With DFT (PBEsol), we obtain for the (100) surface of LaTaO4 [I-4m2] (6.0 Å film) a theoretical lowest direct bandgap of 2.220 eV.

With r²SCAN+D3(BJ), we obtain for the (100) surface of Cd3SeS2 [Imm2] (4.2 Å film) a theoretical lowest direct bandgap of 2.420 eV.

With HSE06@PBE, we obtain for the (010) surface plane of monoclinic Cd₃HgZnTe₅ (cadmium mercury zinc telluride) [Cm] (film 6.8 angstroms in thickness) a theoretical lowest direct bandgap of 2.086 eV.

Calculations on the (010) surface plane of monoclinic In₄GaAlN₆ (indium gallium aluminum nitride) [Cm] (film 5.1 angstroms in thickness) with PBE0@PBE yield a theoretical lowest direct bandgap of 1.978 eV.

With DFT (PBE), we obtain for the (010) surface of orthorhombic MgSiN2 [Pna21] (9.7 Å film) a theoretical lowest direct bandgap of 3.088 eV. When MgSiN2 (Pna21) is measured, the smallest direct gap is 6.35 eV (film, optical transmittance).

Calculations on the (110) surface of InAlN2 [I-42d] (8.2 Å film) with HSE06 hybrid DFT yield a theoretical lowest direct bandgap of 2.225 eV. In the lab, Al0.5In0.5N (alloy, wurtzite, P63mc) shows an optical gap of 2.56 eV (film, sputtered on sapphire, degenerate n-type 10^20-10^21 cm-3, Burstein-Moss shifted).

With HSE06 hybrid DFT, we obtain for the B1 HLi (110) surface (film 14.2 angstroms in thickness) a theoretical lowest direct bandgap of 4.088 eV.

With HSE06@PBE, we obtain for orthorhombic Na₅LiC₆ (sodium lithium carbide) [Imm2] a theoretical lowest direct bandgap of 4.701 eV.

With DFT (PBEsol), we obtain for the zinc-blende SiSn (110) surface (film thickness: 6.4 Å, termination: H) a theoretical lowest direct bandgap of 1.421 eV.

Calculations on the (110) surface of zinc-blende CdTe [F-43m] (9.2 Å film) with HSE06@PBE yield a theoretical lowest direct bandgap of 2.170 eV. In experiments on bulk CdTe (F-43m), the band gap is 1.5 eV (bulk).

Calculations on hexagonal MoSeTe [P6₃mc] with HSE06@PBE yield a theoretical lowest direct bandgap of 1.776 eV.

With HSE06 hybrid DFT, we obtain for the cubic HfO₄Si (110) surface [F4̄3m] (film 8.8 angstroms in thickness) a theoretical lowest direct bandgap of 1.781 eV.

With HSE06@PBE, we obtain for the (100) surface plane of orthorhombic In₂GaP₃ (indium gallium phosphide) [Imm2] (film 8.0 angstroms in thickness) a theoretical lowest direct bandgap of 2.061 eV.

With DFT-LDA, we obtain for monoclinic Bi₂Br₃I₃ [Cm] a theoretical lowest direct bandgap of 2.145 eV.

Calculations on a (010) thin film of CO₃Pb (thickness ~8 Å, S replacing the outermost O atoms) with DFT (PBEsol) yield a theoretical lowest direct bandgap of 2.222 eV.

Calculations on the (001) surface plane of orthorhombic Sc₂AlN₃ (scandium aluminum nitride) [Cmcm] (film 8.7 angstroms in thickness) with DFT (PBE) yield a theoretical lowest direct bandgap of 0.645 eV.

Calculations on the monoclinic Pb₆S₃SeTe₂ (100) surface [C2/m] (film 13.2 angstroms in thickness) with DFT (PBE) yield a theoretical lowest direct bandgap of 0.956 eV.

Calculations on the (110) surface plane of orthorhombic GaAlAs₂ (gallium aluminum arsenide) [Pmn2₁] (film 10.8 angstroms in thickness) with HSE06@PBE yield a theoretical lowest direct bandgap of 1.551 eV.

Calculations on α-NaS with HSE06@PBE yield a theoretical lowest direct bandgap of 2.783 eV.

Calculations on the rh-In₂O₃ (0001) surface (film 4.9 angstroms in thickness) with HSE06@PBE yield a theoretical lowest direct bandgap of 2.602 eV. Experiment gives bulk In2O3 (cubic, Ia-3) a band gap of 2.8 eV.

With PBE0@PBE, we obtain for insoluble anhydrite (CaO₄S) a theoretical lowest direct bandgap of 9.405 eV.

Calculations on the (100) surface plane of monoclinic HfZrO₄ (hafnium zirconium oxide) [P2₁] (film 5.0 angstroms in thickness) with DFT (PBEsol) yield a theoretical lowest direct bandgap of 3.426 eV.

With HSE06 hybrid DFT, we obtain for the (001) surface plane of orthorhombic CuTaS₃ (copper tantalum sulfide) [Pnma] (film 5.8 angstroms in thickness) a theoretical lowest direct bandgap of 1.294 eV. Experimentally, bulk CuTaS3 (Pnma) has a band gap of 1.24 eV (photoluminescence).

Calculations on the tetragonal SSe₂TeZn₄ (100) surface [I4̄2m] (film 8.5 angstroms in thickness) with r2SCAN meta-GGA yield a theoretical lowest direct bandgap of 0.979 eV.